Calculated properties

With GFN1-xTB (tight binding), we obtain for Ti6CN5 (space group P2/m) a cell volume per atom of 9 Å³/atom. Calculations on SnGeSe2 (space group Pmc21) (+0.75% biaxial strain in the (001) plane) with rev-vdW-DF2 yield a cell volume per atom of 26 Å³/atom. Calculations on antimony telluroiodide (SbTeI) (space group P2_1/c) with r²SCAN+D3(BJ) yield a cell volume per atom of 38 Å³/atom. As measured, SbTeI (C2/m) has a volume of 34.63 Å³/atom (diffraction). Calculations on a 2D form of germanium selenide (GeSe) (uniaxial Δa/a_0 = +6% at fixed transverse dimensions, with a the shortest lattice vector) with PBEsol yield a strain energy of 23.30 meV/atom and a 2D uniaxial stress σ (positive in tension) of 2.892 N/m. With PET-MAD-S 1.6+D3(BJ) (machine-learned potential), we obtain for W2Mo2S5Se3 (space group P3m1) a cell volume per atom of 19 Å³/atom. With r²SCAN+rVV10, we obtain for monoclinic MnSb2S4 (+1.5% equibiaxial strain in (001)) a cell volume per atom of 24 Å³/atom. When unstrained MnSb2S4 (Pnma) is measured, the volume is 22.45 Å³/atom (diffraction). Calculations on RbLiNb2O6 (space group R32) with SevenNet-0 (machine-learned potential) yield a cell volume per atom of 13 Å³/atom. Calculations on Ba2NbSnO6 (space group Fm-3m) (at 6 GPa) with r2SCAN yield a lattice parameter a of 8.166 Å, a ρ of 7.101 g/cc, a mean distance to the closest neighbouring atom of 2.207 Å and an average nearest-neighbor distance at the 6-coordinate Nb site of 2.036 Å. With PBE, we obtain for ordered Sn0.5Ge0.2Si0.3 (space group R3m) ([0001] axis strained uniaxially by -1.5%) an average Poisson strain of 0.356 %. With PET-OMAD-S (machine-learned potential), we obtain for Al3Ga2N4As (space group R3m) a cell volume per atom of 13 Å³/atom. With PBEsol, we obtain for Hf2TiNbN4 (space group Cmmm) (+1% biaxial strain in the (001) plane, other dimensions held) a density of states within about 0.2 eV of the Fermi energy of 0.408 states/eV per atom, a strain energy of 4.383 meV/atom and an average in-plane stress (σ_xx + σ_yy)/2 (tensile > 0) of 6.814 GPa. With r2SCAN, we obtain for Hf5Si4N (space group R-3m) a ρ of 9.769 g/cc, a mean distance to the closest neighbouring atom of 2.562 Å, a lattice parameter a of 3.592 Å, a lattice parameter c of 46.50 Å and an average nearest-neighbor distance at the 6-coordinate Si site of 2.644 Å. With PBE+D3, we obtain for SnO2 (space group Fd-3m) a cell volume per atom of 16 Å³/atom. As measured, SnO2 (P42/mnm) has a volume of 11.91 Å³/atom (diffraction). Calculations on InBNP (space group P3m1) with PET-OMat-S (machine-learned potential) yield a cell volume per atom of 14 Å³/atom. With revPBE, we obtain for Fe2CaS4 (space group I4_1/amd) (at 6 GPa) (remark: doubtful: the average over energy may be far from the value at the Fermi level itself, and can even change the other way) a density of states within about 0.4 eV of the Fermi energy of 0.541 states/eV per atom. Calculations on AlB3N4 (space group Pmm2) with GFN1-xTB (tight binding) (remark: doubtful: it relaxed to a cell whose proportions differ from the given one's by over 8%) yield a hole effective mass (harmonic mean over directions) of 1.355 m0. Calculations on HfTi3O8 (space group C2/m) (+1.5% shear strain between [100] and [010]) with GFN1-xTB (tight binding) (remark: doubtful) yield an electron effective mass of 1.31 m0. Calculations on Ni2GeSi (space group P21) with SevenNet-l3i5 (machine-learned potential) yield a cell volume per atom of 12 Å³/atom. With PBEsol, we obtain for FeCoPt (space group Imm2) (+2% uniaxial strain along [010]) a lattice parameter a of 2.616 Å, a unit cell dimension b of 3.639 Å, a lattice parameter c of 7.863 Å, a ρ of 13.74 g/cc, a mean distance to the closest neighbouring atom of 2.566 Å and a shortest bond length from Pt to its first coordination sphere of 2.578 Å. Calculations on K5RbCl6 (space group C2/m) with PBE+D3 yield a cell volume per atom of 34 Å³/atom. Calculations on cubic perovskite lanthanum aluminate (-0.75% equibiaxial strain in (001)) with PBEsol yield a computed VBM–CBM gap of 3.3 eV. In the lab, unstrained LaAlO3 (perovskite) shows a band gap of 5.6 eV (d-state bandgap). With PET-OMat-S (machine-learned potential), we obtain for PbMnO4 (space group Cmmm) a lowest optical phonon frequency at Γ (imaginary shown as negative) of 24.46 cm^-1. With MACE-MPA-0 (machine-learned potential), we obtain for NiNa2O2 (space group I4/mmm) (remark: doubtful: it relaxed to a cell whose proportions differ from the given one's by over 8%) a cell volume per atom of 20 Å³/atom. Experiment gives NiNa2O2 (Cmc21) a volume of 11.84 Å³/atom (diffraction). With PBE, we obtain for h-scandium nitride (space group P6_3/mmc) a ΔE_f of -1.8 eV per atom. As measured, ScN (Fm-3m) has a formation enthalpy of -75 kcal/mol, or -1.63 eV/atom (298 K).